First-principles data

| Compound | Space group | Case | observed | Theory | Result |
|---|---|---|---|---|---|
| Li4Cl3F | Pm-3m, #221 | - | - | DFT (PBEsol) | density 2.186 g/cm³; mean distance to the nearest neighbour 2.441 Å; lattice constant a 4.882 Å; mean distance from F to its 6 nearest neighbours 2.441 Å; mean distance from Cl to its 6 nearest neighbours 2.441 Å |
| Mg2SrAs2 | P-3m1, #164 | - | - | DFT (PBEsol) | density 3.860 g/cm³; mean distance to the nearest neighbour 2.770 Å; lattice constant a 4.399 Å; lattice constant c 7.341 Å; mean distance from the As site to its 4 nearest neighbours 2.681 Å |
| Au7Nb | Im-3m, #229 | - | - | DFT (PBEsol) | density 17.87 g/cm³; mean distance to the nearest neighbour 2.811 Å; lattice constant a 6.492 Å; mean distance from Nb to its 8 nearest neighbours 2.811 Å; mean distance from Au to its 8 nearest neighbours 2.811 Å |
| bcc Ta | - | +1% equibiaxial strain in (001) | unstrained Ta (Im-3m): density 16600 kg/m³, or 16.6 g/cm³ (at STP) | DFT (PBEsol) | density 16.87 g/cm³; mean distance to the nearest neighbour 2.850 Å; shortest distance from Ta to its first shell of neighbours 2.850 Å; longest distance from Ta to its first shell of neighbours 2.850 Å; strain normal to the (001) plane -1.188 % |
| ZnSe | - | +2% equibiaxial strain in (001) | unstrained ZnSe (F-43m): density 5.26 g/cm³ (300 K) | DFT (PBEsol) | density 5.293 g/cm³; mean distance to the nearest neighbour 2.451 Å; shortest distance from Zn to its first shell of neighbours 2.451 Å; longest distance from Zn to its first shell of neighbours 2.451 Å; strain normal to the (001) plane -2.439 % |
| Ru3Ti | I4/mmm, #139 | - | - | DFT (PBEsol) | density 10.55 g/cm³; mean distance to the nearest neighbour 2.675 Å; lattice constant a 3.782 Å; lattice constant c 7.726 Å; mean distance from the Ru site to its 12 nearest neighbours 2.694 Å |
| CoPtAgAl3 | P4mm | - | - | DFT (PBEsol) | density 8.851 g/cm³; mean distance to the nearest neighbour 2.570 Å; lattice constant a 2.942 Å; lattice constant c 9.599 Å; mean distance from the Ag site to its 8 nearest neighbours 2.778 Å |
| AgRuWTi | P4mm, #99 | - | - | DFT (r2SCAN) | density 11.50 g/cm³; mean distance to the nearest neighbour 2.673 Å; lattice constant a 3.097 Å; lattice constant c 6.634 Å; mean distance from the Ag site to its 14 nearest neighbours 2.974 Å |
| Mg2Ca | P6/mmm, #191 | - | - | DFT (PBEsol) | density 1.747 g/cm³; mean distance to the nearest neighbour 3.196 Å; lattice constant a 5.289 Å; lattice constant c 3.480 Å; mean distance from the Mg site to its 10 nearest neighbours 3.369 Å |
| LiN3 | R-3m, #166 | - | LiN3 (C2/m): density 1.8 g/cm³ | DFT (r2SCAN) | density 1.884 g/cm³; mean distance to the nearest neighbour 1.439 Å; lattice constant a 3.234 Å; lattice constant c 14.30 Å; mean distance from the Li site to its 6 nearest neighbours 2.222 Å |
| SrSi2 | P6/mmm, #191 | - | SrSi2 (cubic, P4332): density 3.35 g/cm³ | DFT (r2SCAN) | density 3.505 g/cm³; mean distance to the nearest neighbour 2.685 Å; lattice constant a 4.092 Å; lattice constant c 4.698 Å; mean distance from the Si site to its 3 nearest neighbours 2.362 Å |
| TiScN2 | P4/mmm, #123 | - | - | DFT (PBEsol) | density 4.941 g/cm³; mean distance to the nearest neighbour 2.161 Å; mean distance from Ti to its 6 nearest neighbours 2.165 Å; mean distance from Sc to its 6 nearest neighbours 2.165 Å |
| Cs3RbBr4 | Pm-3m | - | - | DFT (PBEsol) | density 3.702 g/cm³; mean distance to the nearest neighbour 3.559 Å; lattice constant a 7.117 Å; mean distance from Rb to its 6 nearest neighbours 3.559 Å; mean distance from Cs to its 6 nearest neighbours 3.559 Å |
| MgO | - | - | density 3.58 g/cm³ (periclase, 298 K), a = 4.213 Å (bulk) | DFT (PBEsol) | density 3.588 g/cm³; mean distance to the nearest neighbour 2.105 Å; lattice constant a 4.210 Å; mean distance from the O site to its 6 nearest neighbours 2.105 Å |
| BGaP2 | P-4m2 | - | - | DFT (PBEsol) | density 3.824 g/cm³; mean distance to the nearest neighbour 2.103 Å; lattice constant a 3.472 Å; lattice constant c 5.131 Å; mean distance from the B site to its 4 nearest neighbours 2.041 Å |
| α-Sn | Fd-3m, #227 | -1% equibiaxial strain in (001) | unstrained Sn (gray tin, Fd-3m): density 5.75 g/cm³ | DFT (r2SCAN) | density 5.626 g/cm³; mean distance to the nearest neighbour 2.834 Å; shortest distance from Sn to its first shell of neighbours 2.834 Å; longest distance from Sn to its first shell of neighbours 2.834 Å; strain normal to the (001) plane 0.933 % |
| delta1-MoN | - | - | a = 2.86, c = 2.804 Å (WC type); MoN (hexagonal): density 9.2 g/cm³ (298 K) | DFT (PBEsol) | density 9.223 g/cm³; mean distance to the nearest neighbour 2.166 Å; lattice constant a 2.845 Å; lattice constant c 2.825 Å; mean distance from the N site to its 6 nearest neighbours 2.166 Å |
| In3La | Pm-3m, #221 | - | a = 4.732 Å | DFT (PBEsol) | density 7.715 g/cm³; mean distance to the nearest neighbour 3.326 Å; lattice constant a 4.703 Å; mean distance from the La site to its 12 nearest neighbours 3.326 Å |
| GaSb | - | - | density 5.614 g/cm³ (zincblende), a = 6.095 Å (zincblende, 77 K) | DFT (PBEsol) | density 5.565 g/cm³; mean distance to the nearest neighbour 2.647 Å; lattice constant a 6.114 Å; mean distance from the Sb site to its 4 nearest neighbours 2.647 Å |
| CaPbS2 | P4/mmm | - | - | DFT (PBEsol) | density 5.338 g/cm³; mean distance to the nearest neighbour 2.891 Å; mean distance from Ca to its 6 nearest neighbours 2.893 Å; mean distance from Pb to its 6 nearest neighbours 2.893 Å |
| γ-VH2 | - | -0.5% equibiaxial strain in (001) | unstrained VH2 (Fm-3m): density 4.51 g/cm³ | DFT (PBEsol) | density 4.901 g/cm³; mean distance to the nearest neighbour 1.800 Å; shortest distance from H to its first shell of neighbours 1.800 Å; longest distance from H to its first shell of neighbours 1.800 Å; strain normal to the (001) plane 0.411 % |
| LiI | Fm-3m, #225 | -0.75% equibiaxial strain in (001) | unstrained LiI (NaCl structure, Fm-3m): density 4.061 g/cm³ (298 K, X-ray density, X-ray diffraction) | DFT (PBEsol) | density 4.369 g/cm³; mean distance to the nearest neighbour 2.929 Å; shortest distance from I to its first shell of neighbours 2.929 Å; longest distance from I to its first shell of neighbours 2.964 Å; strain normal to the (001) plane 0.450 % |
| PbMg4Ge | P4/mmm, #123 | - | - | DFT (PBEsol) | density 4.368 g/cm³; mean distance to the nearest neighbour 2.825 Å; mean distance from Pb to its 8 nearest neighbours 2.903 Å; mean distance from Ge to its 8 nearest neighbours 2.809 Å |
| AlBN2 | Cm, #8 | - | - | DFT (PBEsol) | density 3.372 g/cm³; mean distance to the nearest neighbour 1.662 Å; lattice constant a 10.43 Å; lattice constant b 2.821 Å; lattice constant c 4.975 Å; β of the conventional cell 117.7 ° |
| YSc2N3 | I4/mmm, #139 | - | - | DFT (PBEsol) | density 4.961 g/cm³; mean distance to the nearest neighbour 2.215 Å; lattice constant a 3.274 Å; lattice constant c 13.79 Å; mean distance from the Y site to its 6 nearest neighbours 2.335 Å |
| SnSiO4 | I41md | - | - | DFT (PBEsol) | density 5.811 g/cm³; mean distance to the nearest neighbour 1.813 Å; lattice constant a 6.381 Å; lattice constant c 5.917 Å; mean distance from Sn to its 6 nearest neighbours 2.034 Å; mean distance from Si to its 6 nearest neighbours 1.843 Å |
| rock-salt CaTe | Fm-3m | - | density 4.33 g/cm³ (B1), a = 6.345 Å (rocksalt) | DFT (PBEsol) | density 4.456 g/cm³; mean distance to the nearest neighbour 3.150 Å; lattice constant a 6.299 Å; mean distance from the Te site to its 6 nearest neighbours 3.150 Å |
| PtAg | P4/mmm, #123 | - | - | DFT (PBEsol) | density 16.00 g/cm³; mean distance to the nearest neighbour 2.747 Å; mean distance from Pt to its 12 nearest neighbours 2.814 Å; mean distance from Ag to its 12 nearest neighbours 2.814 Å |
| ZnMgTe2 | P63mc, #186 | - | - | DFT (PBEsol) | density 4.674 g/cm³; mean distance to the nearest neighbour 2.671 Å; lattice constant a 4.405 Å; lattice constant c 14.58 Å; mean distance from the Te site to its 4 nearest neighbours 2.711 Å |
| TiRuNiSi2 | I-4m2 | - | - | DFT (PBEsol) | density 6.395 g/cm³; mean distance to the nearest neighbour 2.398 Å; lattice constant a 3.727 Å; lattice constant c 9.863 Å; mean distance from the Ti site to its 16 nearest neighbours 2.980 Å |
| Ti4C3N | Pm-3m, #221 | - | - | DFT (PBEsol) | density 5.148 g/cm³; mean distance to the nearest neighbour 2.135 Å; lattice constant a 4.271 Å; mean distance from C to its 6 nearest neighbours 2.135 Å; mean distance from N to its 6 nearest neighbours 2.135 Å |
| TiHf2B6 | R-3m, #166 | - | - | DFT (PBEsol) | density 9.287 g/cm³; mean distance to the nearest neighbour 1.997 Å; lattice constant a 5.358 Å; lattice constant c 10.13 Å; mean distance from Ti to its 12 nearest neighbours 2.455 Å; mean distance from Hf to its 12 nearest neighbours 2.460 Å |